Calculated properties

DFT-LDA gives In2Ga3AlAs6 (space group Pm, No. 6) a calculated highest occupied to lowest unoccupied eigenvalue gap of 0.033 eV.
DFT (r2SCAN) gives wurtzite cadmium(II) telluride a lattice constant a of 4.632 Å, a unit cell dimension c of 7.597 Å, a theoretical density of 5.647 g/cm³, a mean NN distance of 2.840 Å and a shortest interatomic distance of 2.840 Å. When it is measured, a = 4.57, c = 7.47 Å and the density is 5.9 g/cm³ (wurtzite, 300 K).
DFT (r2SCAN) gives neutral antisite Ge on the Mg sublattice (next to 1 Ge and 2 Si) in Ba4Mg2In2Si3Ge (space group Fmm2, No. 42) (24-atom supercell, referenced to the pure elements) a formation energy of -0.21 eV.
DFT-LDA gives C38-type manganese aluminum germanide(100) (7.7 Å thick film) (remark: doubtful: it includes the strain energy of another functional's geometry) a surface energy σ of 1.74 J/m^2.
DFT (PBEsol) gives ordered GaAs0.8Sb0.2(010) (space group Cm, No. 8) (6.1 Å thick film) an E_vac − E_CBM of 4.83 eV.
DFT-LDA predicts that an atomically thin sheet of ZrTi3Te4P2 (remark: doubtful: the result may have an error that comes from the set-up or the analysis) has a workfunction of 5.24 eV.
r2SCAN+D3(BJ)-ATM gives an atomically thin sheet of HfTaSe4 (space group P2/m, No. 10) (layer count 2) (remark: doubtful) an electronic DOS in a window of about ±0.2 eV centered on the Fermi energy of 0.379 states/eV per atom.
DFT (PBE) gives an atomically thin sheet of boron nitride (space group P-6m2, No. 187) (layer count 3) an ionization energy of 5.78 eV.
HSE06@PBE gives ordered ZnS0.75Se0.25(010) (space group Cm, No. 8) (9.8 Å thick film) an E_vac − E_CBM of 3.51 eV.
DFT (PBEsol) gives a (11-20) slab of elemental bismuth (about 9 Å thick, with tin in place of the outermost bismuth) a workfunction of 4.30 eV.
DFT (PBE) predicts that AuCu3-type LaPd3(111) (4.9 Å thick film) has an electronic DOS in a window of about ±0.2 eV centered on the Fermi energy of 0.336 states/eV per atom.
DFT (PBE) gives an Al-on-Cd substitution (site 4 of 5) in MgCd5S3Te3 (space group Pm, No. 6) (x_Al = 20%) a calculated maximum bandgap in the neighbourhood of the Fermi energy of 0.672 eV and a calculated highest occupied to lowest unoccupied eigenvalue gap of 0.000 eV.
DFT (r2SCAN) predicts that MgBeO2 (space group Cm, No. 8) has a direction-averaged hole mass m_h (harmonic mean) of 1.208 m0.
DFT (PBE) predicts that BaCuNiAs2(100) (space group I-4m2, No. 119) (4.2 Å thick film) has a workfunction of 4.41 eV.
PET-MAD-S 1.6 (machine-learned potential) gives AuGaAl (space group R-3m, No. 166) a volume per atom of 18.5 Å3/atom.
optB88-vdW gives NiZnAl4 (space group I422, No. 97) an electronic DOS in a window of about ±0.4 eV centered on the Fermi energy of 0.370 states/eV per atom.
DFT (PBE) predicts that ordered In0.2Ga0.8P(100) (space group Imm2, No. 44) (5.9 Å thick film) has an ionization energy of 5.38 eV.
DFT (PBEsol) predicts that the (100) surface of HfZrTi2N4 (space group I4/mmm) (4.4 Å film) has a mean NN distance of 2.110 Å, a film thickness (nucleus to nucleus) of 2.292 Å and a shortest interatomic distance of 2.076 Å.
r2SCAN+rVV10 gives a sheet of SnGe3Se4 (space group P21/m) (2 layers) an electron effective mass of 0.21 m0.
DFT (PBEsol) predicts that a N-on-O substitution (site 2 of 3) in aluminum(III) oxide (space group R3m, No. 160) (on 1 of 21 sublattice sites) has a total magnetic moment per cell of 0.999 μ_B and a largest local magnetic moment (spin contribution) of 0.459 μ_B.
PBE+D3 predicts that ordered Cd0.5Hg0.5Te(11-20) (space group P3m1, No. 156) (11.5 Å thick film) has an E_vac − E_CBM of 4.13 eV.
DFT-LDA predicts that a sheet of GeBi2Te4 (space group R-3m) (1 layer) has an ionization energy of 5.42 eV.
DFT (r2SCAN) predicts that a neutral vacant Ga site in GaAlO3 (space group R32, No. 155) (40-atom supercell, referenced to the pure elements) has a formation energy of 9.34 eV.
DFT (PBE) gives a neutral Sn vacancy in SnSi7 (space group R3) (32-atom cell) a largest local magnetic moment (spin contribution) of 0.000 μ_B.
DFT (r2SCAN) predicts that a neutral O vacancy (site 1 of 7) in Mg2Zn5O7 (space group R3m) (42-atom cell, from the pure elements) has a formation energy of 5.79 eV.
DFT (PBEsol) gives a Ta-on-Nb substitution (next to 2 C and 4 N) in Ti3Nb2CN4 (space group Cm, No. 8) (x_Ta = 25%) an electronic DOS in a window of about ±0.4 eV centered on the Fermi energy of 0.396 states/eV per atom.
PBE0@PBE predicts that Sn3GeSSe7 (space group Pm, No. 6) (remark: doubtful: the step to a band edge, which was taken from another method's bands, may not hold here) has a calculated band-gap energy of 1.29 eV.
MACE-MPA-0 (machine-learned potential) predicts that lutetium orthoniobate(001) (space group P2/c, No. 13) (7.8 Å thick film) has a surface energy σ of 0.90 J/m^2.
DFT (PBE) gives NbMo(110) (space group Pm-3m, No. 221) (9.1 Å thick film) an electronic DOS in a window of about ±0.2 eV centered on the Fermi energy of 0.891 states/eV per atom.
SCAN predicts that a Sb-on-Bi substitution in C15 KBi2 (on 1 of 16 sublattice sites) (remark: doubtful: it includes the strain energy of another functional's geometry) has a ΔE_sub of 0.07 eV.
DFT (PBEsol) gives neutral antisite Ce on the Mn sublattice in CeMn2Ge2 (space group I4/mmm, No. 139) (25-atom supercell, referenced to the pure elements) a formation energy of 2.13 eV.
DFT (PBEsol) predicts that omega-phase zirconium has a lattice constant a of 4.976 Å, a unit cell dimension c of 3.110 Å, a theoretical density of 6.814 g/cm³, a mean NN distance of 2.952 Å and a Zr–neighbour distance averaged over the 11 closest atoms of 3.167 Å. In the lab, Zr (P6/mmm) shows a = 5.036, c = 3.109 Å (ω (hexagonal), metastable after pressure release) and a density of 6.59 g/cm³ (ω).